First-principles data

formula & symmetry & system & theory & remark & result \\
\hline
In3TaSe4 & I-43m & - & r²SCAN+rVV10 & - & crystallographic density Dx 5.91 g/cm³; E_compound − E_competing phases 161 meV per atom; cohesion energy 3.90 eV atom⁻¹ \\
Na13Nb4O17 & P-1 & element: O, face: (0 1 0) & r²SCAN & - & surface oxygen vacancy formation energy 3.53 eV \\
WSi2N4 & R3m & - & r²SCAN+rVV10 & - & enthalpy of formation -1.1 eV atom⁻¹ \\
Ti5AlSn3 & P63/mcm & - & r²SCAN & - & calculated band-gap energy 0.0 eV \\
Sr3Pb4Cu2S8 & P-1 & - & r²SCAN & - & volume 25 Å³/atom \\
Th2CAs & Fd-3m & - & r²SCAN+rVV10 & - & volume 23 Å³/atom \\
(301) TbIr2P surface & Pnma & - & r²SCAN & - & γ_surf 1.5 J m⁻² \\
KLuO2 & R-3m & - & r²SCAN & - & volume 15 Å³/atom \\
TaW8Sb15O48 & P1 & - & r²SCANh & - & enthalpy of formation -1.8 eV atom⁻¹ \\
Sc2InGe2 & P4/mbm & - & r²SCAN & - & volume 20 Å³/atom \\
Ba2Ni2GeP & C2/m & - & r²SCAN & the magnetic order is undecided & magnetic moment 0.0 μB per atom \\
PbMgMo3O12 & P2_1/c & - & r²SCAN & - & enthalpy of formation -2.0 eV atom⁻¹ \\
HfTe8 & P-31m & - & r²SCAN+rVV10 & - & magnetic moment 0.0 μB per atom \\
K2VSbSe2S3 & Pnma & (011) surface, slab: large & the study of adsorption in HSE06 (starting from r²SCAN+rVV10's structures) & - & Ead of H using HSE06 -0.29 eV \\
NaCaPr6Ni16In16 & C2/m & - & GGA-PBEsol & - & bulk modulus K 82 GPa \\
(011) Co9Ge2Si surface & Immm & - & r²SCAN & - & WF 4.5 eV \\
Zr4MoC2N2 & I4/mmm & - & r²SCAN & - & enthalpy of formation -1.2 eV atom⁻¹ \\
MnFeO2 & C2/m & - & r²SCAN+U & - & volume 11 Å³/atom \\
K2Y3BO4N2 & R-3m & - & PBEsol ΔSCF, scaled to measurement & - & estimated E_abs (Ce³⁺, lowest 4f→5d) 2.47 eV \\
Sr4Zn4Ge19 & I-43m & - & r²SCAN & - & enthalpy of formation -0.2 eV atom⁻¹ \\
Ca2Mg2ThGe3O12 & I-42d & - & HSE & - & calculated lowest direct bandgap 4.97 eV \\
(010) BaSiN2 surface & Cmce & - & r²SCAN & on (010), next to Ba and N & activation barrier Ea for H2(ads) dissociation calculated with the r2SCAN functional 0.05 eV; transition-state energy ETS for dissociative adsorption of H2 (r²SCAN) -0.07 eV; r2SCAN final-state (FS) energy of H2 split into neighbouring adsorbates -0.42 eV \\
(010) copper(II) aluminate surface & Imma & - & r²SCAN+U & perhaps lowered by a distortion & γ_surf 2.0 J m⁻² \\
Hf2ZrSe6 & P-3m1 & wavelength: 1550 & HSE06 with independent particles & - & absorption coefficient α at λ = 1550 nm from the HSE06 band structure 0 per μm; electronic contribution to the relative permittivity from HSE06 bands at the independent-particle level 8.89 \\
CsRbSc2O4 & Pc & - & r²SCAN+rVV10 & - & bulk modulus K 49 GPa \\
Ta3In2C2 & R-3m & - & r²SCAN & - & magnetic moment 0.0 μB per atom \\
Cd4(BH4)I7 & P3m1 & (0001) surface & r²SCAN+rVV10 & - & γ_surf 0.1 J m⁻² \\
CoAl3O6 & Ia-3 & - & HSE & - & magnetic moment 0.0 μB per atom \\
TiCoRu2Al2 & P3m1 & - & r²SCAN & - & √⟨v_F²⟩ 3.19 10⁵ m/s; ωp,a 3.22 eV; ωp (E ∥ b) 3.22 eV; ħω_p,c 2.21 eV \\
Ge4Se7F2 & C2 & - & r²SCAN+rVV10 & - & bulk modulus K 18 GPa \\
(221) Mg4HfTi3N8 surface & C2/m & - & the study of adsorption in HSE06 (starting from r²SCAN+rVV10's structures) & - & CO adsorption energy (HSE06) -0.70 eV \\
LuNi2Al3 & P6/mmm & (11-21) surface, no spin & r²SCAN & - & γ_surf 1.8 J m⁻² \\